ordered BeZn2S2.5Se0.5 (space group P3m1, no. 156) | DFT-r2SCAN | lowest q = 0 optical phonon frequency ν_opt (minus sign if imaginary) 43.44 cm-1 | average high-frequency dielectric constant 5.405 | static refractive index n(0) averaged over directions 2.325 | birefringence (ne − no) 0.029
La2Pd3 (space group Immm, no. 71) | DFT-r2SCAN | calculated energy band gap 0.00 eV
Ca2CrO4 (space group I4/mmm, no. 139) | DFT-r2SCAN | volume per atom 11.6 A^3/atom
BN (space group Fmm2), +2.25% shear strain between [001] and [100] | rVV10 (remark: without LO-TO splitting) | highest phonon wavenumber at q = 0 (without LO–TO splitting) 1340 cm-1 [experiment: unstrained BN (hexagonal, P63/mmc): highest zone-centre phonon = 1370 cm⁻¹ (Lorentz oscillator parameters from literature infrared data)]
CoPt3 (space group C2/m), +3.6% biaxial strain in the (001) plane, other dimensions held | DFT-PBEsol | density of states N(E) averaged over approximately EF ± 0.2 eV 1.241 states/eV per atom | ⟨vF⟩ 3.145 10⁵ m/s | spin polarisation in the vicinity of the Fermi level -35.98 % | largest on-site spin moment 2.112 μ_B | strain energy 61.26 meV per atom | mean biaxial stress (tension positive) 17.37 GPa [experiment: unstrained CoPt3 (L1_2 ordered, Pm-3m): ordered moment = 1.64 μB (for Co, bulk, chemically ordered, polarized neutron scattering)]
lutetium orthoniobate (space group Cmcm, no. 63) | DFT-r2SCAN | ρ_calc 5.906 g/cm3 | average distance from each atom to its closest neighbor 1.900 Å | unit-cell edge length a 6.075 Å | cell length b 8.922 Å | c-axis length 6.886 Å | average Nb-site bond length (4 nearest neighbors) 1.854 Å
dilithium telluride (space group P4/nmm, no. 129) | WC | volume per atom 21.1 A^3/atom [experiment: Li2Te (Fm-3m): volume = 22.93 Å³/atom (diffraction)]
ZrMoN (space group P4/nmm, no. 129), pressure: 16 GPa | MN15-L | density of states N(E) averaged over approximately EF ± 0.2 eV 0.379 states/eV per atom
YIn (space group R-3m, no. 166) | DFT-PBEsol | B0 64 GPa
Ba2IrZnN (space group P4/mmm), +1% uniaxial strain along [110] | DFT-r2SCAN | volume per atom 25.5 A^3/atom
ordered PbTi0.5Hf0.5O3 (space group P4mm, no. 99) | TPSSh | calculated energy band gap 2.49 eV
Hf2ZrCu (space group P4/mmm, no. 123) | DFT-PBEsol | formation energy from the elements -0.09 eV per atom
Y2ScAlO6 (space group R-3, no. 148) | DFT-PBEsol (remark: doubtful: two programs disagree under PBEsol) | calculated energy band gap 4.41 eV
Cu3SbS4 (space group P-43m), +2.4% uniaxial strain along [111], other dimensions held | DFT-r2SCAN | density of states N(E) averaged over approximately EF ± 0.2 eV 0.257 states/eV per atom | strain energy 4.203 meV per atom | uniaxial stress σ (positive in tension) 2.870 GPa
NbNiAl2 (space group Pmmn, no. 59), lattice parameters set to NbNiCu2 values | optB86b-vdW | density of states N(E) averaged over approximately EF ± 0.2 eV 0.691 states/eV per atom
La2AsO2 (space group I4/mmm, no. 139), lattice parameters set to Y2AsO2 values | DFT-HSE06 | calculated energy band gap 0.00 eV
AgInSTe (space group Cc, no. 9) | sX-LDA | calculated Eg (direct) 0.995 eV
SrPbHf2O6 (space group Imm2, no. 44), under uniaxial strain of -1% in the [001] direction | DFT-r2SCAN | first-shell Pb bond distance (max.) 2.613 Å | mean transverse strain ε_trans 0.305 %
SrMg2H6 (space group P-31m), -0.75% biaxial strain in the (11-20) plane | LDA (VWN) | calculated energy band gap 2.54 eV
FeGa2Si (space group P63/mmc) | HISS | density of states N(E) averaged over approximately EF ± 0.2 eV 0.264 states/eV per atom
AgLaY (space group Cmcm, no. 63) | PET-MAD-S 1.6 (machine-learned potential) | volume per atom 28.6 A^3/atom
In2B2N2SbAs (space group Cm, no. 8) | DFT-r2SCAN | ρ_calc 6.133 g/cm3 | average distance from each atom to its closest neighbor 1.867 Å | unit-cell edge length a 13.39 Å | cell length b 3.526 Å | c-axis length 6.131 Å | cell angle beta (conventional cell) 117.1 deg
ordered Hf0.75Zr0.25 (space group Pm-3m, no. 221) | DFT-r2SCAN | formation energy from the elements 0.08 eV per atom
CsNa2ScCl6 (space group R3, no. 146) | PET-OMAD-S (machine-learned potential) | volume per atom 28.0 A^3/atom
MgCdZn2O4 (space group Amm2) | PET-OMAD-S (machine-learned potential) | volume per atom 13.4 A^3/atom
La2Rh4CoNiB2 (space group I4/mmm, no. 139) | DFT-r2SCAN (remark: without LO-TO splitting) | highest phonon wavenumber at q = 0 (without LO–TO splitting) 596 cm-1
Mg2ScPt3 (space group P4/mmm, no. 123) | DFT-PBEsol | volume per atom 16.1 A^3/atom
CoNiCuAl2 (space group P3m1) | PBEsol+DMFT | calculated energy band gap 0.00 eV
HfZrCu (space group I4mm) | DFT-r2SCAN | electrical resistivity at 300 K 31.9 μΩ·cm
Y2Zn6Sn (space group P-3m1, no. 164) | DFT-PBEsol | density of states N(E) averaged over approximately EF ± 0.2 eV 0.616 states/eV per atom
SrPtO3 (space group Imma) | DFT-r2SCAN | volume per atom 12.5 A^3/atom
MnFeCoSn (space group Pmmm) | OFR2 | density of states N(E) averaged over approximately EF ± 0.2 eV 0.762 states/eV per atom | ⟨vF⟩ 2.474 10⁵ m/s | spin polarisation in the vicinity of the Fermi level -46.67 % | largest on-site spin moment 3.070 μ_B